DFT results

* NiPd in No. 221: PW91 calculated band gap 0.00 eV
* Ge2SSe, sheet, -2% biaxial strain in its plane: PBE calculated band gap 0.75 eV
* Co₂OS in No. 160: PBE calculated band gap 0.00 eV
* Fe3PtNi3 in R3m, +2.4% biaxial strain in the (0001) plane: r²SCAN calculated band gap 0.00 eV
* CsLaTe2 in R-3m: WC calculated band gap 1.50 eV
* K₄Li₂AsP in No. 38, -3% (001) biaxial strain: HSE06@PBE calculated band gap 1.50 eV
* In₆As₅Sb in No. 8: HSEsol (remark: doubtful: the step to a band edge, which was taken from another method's bands, may not hold here) calculated band gap 0.00 eV
* BaAl₂ZrO₆ in No. 155, under 6 GPa: LDA calculated band gap 3.07 eV
* NbSe2 in P63/mmc: GFN1-xTB (tight binding) calculated band gap 0.00 eV; vs experimental value: band gap = 0 eV (a metal, no gap)
* tetragonal BaTiO₃, +1.5% (100) biaxial strain: HSEsol calculated band gap 3.25 eV; vs experimental value: BaTiO3 (P4mm): band gap = 3.3 eV (n-type)
* Sc₂GaAlO₆ in No. 187, under 8 GPa: RPBE calculated band gap 3.80 eV
* KBr in Fm-3m, on the lattice of KCl: HSE06@PBE calculated band gap 6.03 eV; vs experimental value: unstrained KBr (phase not stated): band gap = 7.4 eV (single crystal, direct)
* RuNiGe2 in Pmc21, +2.4% biaxial strain in the (001) plane, other dimensions held: LAK calculated band gap 0.00 eV
* Li2AgF3 in P-3m1: r²SCAN calculated band gap 2.51 eV
* CaTiO3 in Pm-3m, on the lattice of PbTiO3: GW (G0W0@PBE) calculated band gap 3.17 eV; vs experimental value: unstrained CaTiO3 (Pnma): band gap = 3.6 eV (approximate)
* Pb2SSe in R3m: LDA calculated band gap 0.46 eV; vs experimental value: PbS0.5Se0.5 (alloy, Fm-3m): band gap = 0.33 eV (300 K)